Simulation summary

Crystal	Space group	Case	Method	Remark	Result	experimental value
LaTaO4	I41/a	-	DD-r2SCANH+SOC	-	calculated minimum direct band gap 7.533 eV	-
KErS2	R-3m	-	DFT-r2SCAN	not the ground state	maximum local spin moment 2.915 Bohr magnetons	-
CaAl2C2	P-3m1, No. 164	-2.4% biaxial strain in the (0001) plane	PBE0	-	calculated E_gap 2.3 eV	-
Sr2PbO4	Cmce, No. 64	on the lattice of Sr2SnO4	B3LYP	-	calculated E_gap 3.3 eV	Sr2PbO4 (Pbam): optical gap = 1.75 eV (roughly, at room temperature, by diffuse reflectance, on a powder)
Pt3Pd5	R-3m, No. 166	-	DFT-PBEsol	-	electron-phonon resistivity at 300 K 9 μΩ-cm	-
Mn3HgS2Se2	R3m, No. 160	-	DFT-r2SCAN	not the ground state	wavenumber of the lowest-lying optical phonon at the Brillouin zone centre (negative if imaginary) 24.21 cm⁻¹	-
BaSb2O6	C2/m, No. 12	-	HISS	-	Voigt–Reuss–Hill shear modulus 48.39 GPa; Young's modulus (Voigt–Reuss–Hill average) 123.9 GPa; maximum zone-centre phonon frequency ω_max of the modelled cell 829.9 cm⁻¹; Voigt-Reuss-Hill Poisson ratio ν_VRH 0.280; polycrystalline longitudinal sound velocity 5.332 km/s; transverse sound velocity vt of the polycrystalline aggregate 2.946 km/s	-
BaMg2O3	Immm	-	DFT (LDA)	-	average volume per atom 13 Å³ per atom	-
CsRbHCl	R3m, No. 160	-	DFT (LDA)	-	average volume per atom 31 Å³ per atom	-
CuAg3	P-6m2, No. 187	-	DFT-HSE06	-	single-crystal elastic constant C33 148.5 GPa; single-crystal elastic constant C44 24.39 GPa; Voigt-Reuss-Hill Poisson ratio ν_VRH 0.357; polycrystalline longitudinal sound velocity 3.699 km/s; transverse sound velocity vt of the polycrystalline aggregate 1.746 km/s; ΘD (elastic) 230.0 K	-
CdAl5	P-1	-	DFT-PBEsol	doubtful: the cells may differ in a second way, such as a distortion that only some of them made, so their differences needn't come from the stated change	total EPC strength λ 0.513; average distance an electron travels between collisions at room temperature 13.27 nm	-
Nb2Mo	I4/mmm, No. 139	-	DFT-HSE06	-	density of electronic states g(E) within roughly 0.2 eV on either side of the Fermi level 0.764 states/eV per atom; Fermi velocity averaged over the Fermi surface 6.024 10⁵ m/s	-